DFT results

[GGA-PBE] Al3AgLa (space group I4mm, No. 107): theoretical density = 5.110 g/cm^3, average nearest-neighbor distance ⟨dNN⟩ = 2.715 angstrom, a-axis lattice constant = 4.373 angstrom, lattice parameter c = 11.14 angstrom, average distance from the Ag site to its 5 nearest neighbors = 2.594 angstrom
[PBE+D3(BJ)] TlGaSeTe (space group P-6m2), -2.25% uniaxial strain along [1-100]: mean strain normal to the load axis = 0.911 %
[PET-OMAD-S (machine-learned potential)] ZrSiC2 (space group P6_3mc, No. 186): cell volume per atom = 13.2 Å³ per atom
[GGA-PBE] MoW (space group Cmmm, No. 65): frequency of the lowest Γ-point optical mode (negative values denote imaginary frequencies) = 139.4 cm-1
[GGA-PBEsol] zinc-blende SiGe (space group F-43m): theoretical density = 3.933 g/cm^3, average nearest-neighbor distance ⟨dNN⟩ = 2.399 angstrom, a-axis lattice constant = 5.540 angstrom, average distance from the Si site to its 4 nearest neighbors = 2.399 angstrom
[SevenNet-l3i5 (machine-learned potential)] NiCo2Ag (space group I4/mmm, No. 139): frequency of the lowest Γ-point optical mode (negative values denote imaginary frequencies) = 120.8 cm-1
[MACE-MPA-0 (machine-learned potential)] Al3O4 (space group Imma, No. 74) (remark: doubtful: it relaxed to a cell whose proportions differ from the given one's by over 8%; without LO-TO splitting): maximum zone-center phonon frequency (no LO-TO splitting) = 580 cm-1
[PBEsol+D3(BJ)] Mg (space group Fm-3m): cell volume per atom = 21.4 Å³ per atom [experimental value: Mg (P63/mmc): volume = 23.79 Å³/atom (diffraction)]
[PET-OMat-S (machine-learned potential)] Ti5Ta3Si8 (space group Pmm2, No. 25) (remark: without LO-TO splitting): maximum zone-center phonon frequency (no LO-TO splitting) = 404 cm-1
[GGA-PBEsol] Zr3TiO8 (space group I-42m), +2% biaxial strain in the (110) plane, other dimensions held (remark: doubtful): electron effective mass m* = 2.57 m_0
[MACE-MPA-0 (machine-learned potential)] CeAsO (space group P4/nmm, No. 129): formation energy from the elements = -2.19 eV per atom
[PBE+D3(BJ)] GaRb3P2 (space group C2/c, No. 15) (remark: doubtful: it includes the strain energy of another functional's geometry): formation energy from the elements = -0.36 eV per atom